DFT results

Zr4Hf2Sc (space group R-3m) by PBEsol -> volume per atom 22 Å³/atom
Al2Au2STe3 (space group P1) by PBEsol -> volume per atom 26 Å³/atom
GaZn11Mn (space group Cm) by MACE-MPA-0 (machine-learned potential) -> volume per atom 16 Å³/atom
CsO4Br (space group I41/amd) by PBEsol -> volume per atom 20 Å³/atom; vs measured: volume = 20.42 Å³/atom (diffraction)